Calculated properties

| Crystal | Space group | System | Method | Remark | Computed band gap Eg [eV] | experimental value |
|---|---|---|---|---|---|---|
| CaLuNi8B2 | P6/mmm | - | DFT-r2SCAN | - | 0.00 | - |
| potassium cyanate (KOCN) | R3m | start: r²SCAN | GW (G0W0 from r2SCAN) | - | 8.12 | - |
| PaOF3 | P3 | - | DFT-HSE06 | - | 5.00 | - |
| Li3GaAs2 | I-42d | - | DFT-HSE06 | - | 1.79 | - |
| SiS2 | Pnma | - | HSEsol | - | 2.79 | - |
| Na3AuO2 | Fmmm | - | DD-r2SCANH with spin-orbit coupling | - | 3.65 | - |
| RhAsP | P21/c | - | DFT-HSE06 | - | 0.91 | - |
| lithium zinc thiophosphate (LiZnPS4) | I-4 | - | r2SCAN+rVV10 | - | 2.95 | optical gap = 3.38 eV (at an unstated temperature) |
| Ra2BiNbO6 | Cm | - | DFT-HSE06 | - | 3.12 | - |
| BaCe2YbO6 | R3 | - | DFT-r2SCAN | - | 0.00 | - |
| SmIr2P2 | P3121 | - | DFT-r2SCAN | 4f levels left out | 0.00 | - |
| Tl4Fe3Cl12 | C2/m | - | r2SCAN+U+rVV10 | - | 1.51 | - |
| MgRuGe | P4/nmm | - | DFT-HSE06 | - | 0.00 | - |
| P3O2I7 | Pm | - | DFT-HSE06 | - | 1.95 | - |
| KSbF4 | P-421m | - | r2SCAN+rVV10 | - | 4.94 | - |
| elpasolite CLYC | Fm-3m | - | PBE0 | - | 7.15 | band gap = 7.5 eV (estimate from optical spectroscopy) |
| Fe2CoRh | Fm-3m | - | DFT-r2SCAN | - | 0.00 | - |
| orthorhombic barium iodide | - | - | DD-r2SCANH with spin-orbit coupling | - | 4.76 | - |
| LaIrTe | Pnma | - | DFT-r2SCAN | - | 0.00 | - |
| Mn9Be4Al3 | I4/mmm | - | DFT-r2SCAN | - | 0.00 | - |
| Ca4MnO5 | I4/m | - | r2SCAN+U | - | 3.43 | - |
| MgSiSe3 | C2/m | - | DFT-HSE06 | - | 2.92 | - |
| olivine-type sodium tetrachlorozincate | - | - | DFT-r2SCAN | - | 5.35 | - |
| K2CdPb | Cmcm | - | DFT-r2SCAN | - | 0.12 | - |
| Ba3SnS4 | Pm-3m | - | DFT-HSE06 | - | 1.40 | - |
| Fe2OCl4 | P21/m | - | DFT-r2SCAN | - | 1.21 | - |
| BaCaSn | P-62m | - | DFT-HSE06 | - | 0.00 | - |
| zinc thioaluminate (ZnAl2S4) | I-4 | - | r2SCANh | - | 4.29 | ZnAl2S4 (spinel, Fd-3m): band gap = 3.42 eV |
| VO(OH) | Pna21 | - | r2SCAN+rVV10 | - | 0.00 | - |
| cesium permanganate (CsMnO4) | I41/amd | - | DFT-HSE06 | - | 3.41 | - |
| Ba2ThS6 | P42/nmc | - | DFT-HSE06 | - | 2.28 | band gap = 2.46 eV (optical measurement) |
| Mn2Fe6O11 | C2/m | - | DFT-r2SCAN | - | 0.00 | - |